| compound | symmetry | case | theory | remark | result | observed |
|---|---|---|---|---|---|---|
| cinnabar (HgS) | - | - | HSE | - | calculated widest band gap in the vicinity of the Fermi level 2.289 eV; calculated HOMO-LUMO energy gap ΔEHL 2.289 eV | band gap = 2.0 eV |
| trigonal Ba6PtNi | P-31c | (10-10) surface, film 13.2 angstroms in thickness | BEEF-vdW | doubtful: it includes the strain energy of another functional's geometry | γ_surf 0.40 J/m² | - |
| Al2GeTe | I-42d | - | HSE | - | atomic volume 26.8 A^3/atom | - |
| monoclinic InGaSe3 | Cc | - | r²SCAN | - | mh* (harmonic average over directions) 0.392 m_0 | - |